DFT results

[vdW-DF2] MgIrRhAl in F-43m, no. 216: density of states within about 0.2 eV of the Fermi level = 0.292 states/eV per atom, mean Fermi velocity = 8.661 10⁵ m/s, shear modulus (Hill average) = 78.70 GPa, Young's modulus (Hill average) = 200.6 GPa, elastic constant C11 = 255.8 GPa, elastic constant C12 = 94.68 GPa
[DFT (r2SCAN)] Ru3Ir2Ni in P3m1, no. 156, (11-20) face, 5.4 Å film: density of states within about 0.2 eV of the Fermi level = 1.555 states/eV per atom
[DFT (r2SCAN)] Sc5RuPd4 in P4/mmm, no. 123, (110) face, 6.9 Å film (remark: doubtful): density of states within about 0.2 eV of the Fermi level = 0.720 states/eV per atom
[optB88-vdW] La3Cu in P4/mmm, no. 123: density of states within about 0.2 eV of the Fermi level = 1.396 states/eV per atom, mean Fermi velocity = 3.324 10⁵ m/s
[DFT-LDA] Ni2AgIn2 in P3m1, no. 156, (11-20) face, 6.4 Å film: density of states within about 0.2 eV of the Fermi level = 0.607 states/eV per atom
[DFT (r2SCAN)] YSc2Al6 in P6/mmm, no. 191: density of states within about 0.2 eV of the Fermi level = 0.355 states/eV per atom
[DFT-LDA] SnTe3 in P4/mmm, no. 123, (110) face, 12.6 Å film (remark: doubtful): density of states within about 0.2 eV of the Fermi level = 0.403 states/eV per atom
[hybrid DFT (HSE06)] ScRu2CoGa4 in R-3m, no. 166, (11-20) face, 10.6 Å film: density of states within about 0.2 eV of the Fermi level = 0.392 states/eV per atom
[DFT-LDA] Sc2ZrO in P63/mmc, (10-10) surface, 13.6 Å film: density of states within about 0.2 eV of the Fermi level = 0.980 states/eV per atom
[hybrid DFT (HSE06)] Sc2ZrPd3 in P4/mmm, no. 123, (110) face, 4.6 Å film: density of states within about 0.2 eV of the Fermi level = 0.684 states/eV per atom
[DFT (PBEsol)] Hf2Ta2CN3 in P-3m1, no. 164, (11-20) face, 6.1 Å film: density of states within about 0.2 eV of the Fermi level = 0.498 states/eV per atom
[hybrid DFT (HSE06)] Pt2B in Pnnm, (010) surface, 11.2 Å film (remark: doubtful): density of states within about 0.2 eV of the Fermi level = 0.306 states/eV per atom
[WC] W4Ni3 in Cm, no. 8, (010) face, 6.6 Å film (remark: doubtful: the cell's symmetry or starting geometry may have kept it from a lower structure): density of states within about 0.2 eV of the Fermi level = 1.170 states/eV per atom
[DFT (r2SCAN)] WPtNi2 in I-4m2, no. 119, (100) face, 3.6 Å film: density of states within about 0.2 eV of the Fermi level = 0.789 states/eV per atom
[hybrid DFT (HSE06)] L12 Pt3Sn in Pm-3m, no. 221, (111) face, 11.6 Å film: density of states within about 0.2 eV of the Fermi level = 0.537 states/eV per atom
[MS-B86bl] Ti2ZnN in Cmcm, no. 63: density of states within about 0.2 eV of the Fermi level = 0.534 states/eV per atom
[DFT (PBEsol)] Ca2Rh in I4/mcm, (100) surface, 10.4 Å film: density of states within about 0.2 eV of the Fermi level = 0.548 states/eV per atom
[HISS] Sc4ZrN4 in I4/m, no. 87: density of states within about 0.2 eV of the Fermi level = 0.261 states/eV per atom
[SOGGA] TaAs (tantalum arsenide) in P63/mmc, no. 194, (11-20) face, 10.0 Å film: density of states within about 0.2 eV of the Fermi level = 0.422 states/eV per atom
[N12] InGa4Bi, (11-20) surface slab, about 7 Å thick, with Ge for the outermost Ga: density of states within about 0.2 eV of the Fermi level = 0.530 states/eV per atom
[DFT (PBEsol)] NbO2 (niobium dioxide) in P21/c, no. 14, (001) face, 7.6 Å film: density of states within about 0.2 eV of the Fermi level = 0.390 states/eV per atom
[HISS] Nb3SiN in Cmcm, no. 63: density of states within about 0.2 eV of the Fermi level = 0.284 states/eV per atom
[DFT-LDA] Nb6Mo5Pt in Immm, (001) surface, 20.3 Å film: density of states within about 0.2 eV of the Fermi level = 0.721 states/eV per atom
[SOGGA] DyRuAsO in P4/nmm, no. 129: density of states within about 0.2 eV of the Fermi level = 2.046 states/eV per atom, spin polarisation near the Fermi level = -87.69 %, largest spin moment on one atom = 4.743 μB [lab value: DyRuAsO (Pmmn): ordered moment 7.6 μB (polycrystal, for Dy, 1.5 K, neutron powder diffraction)]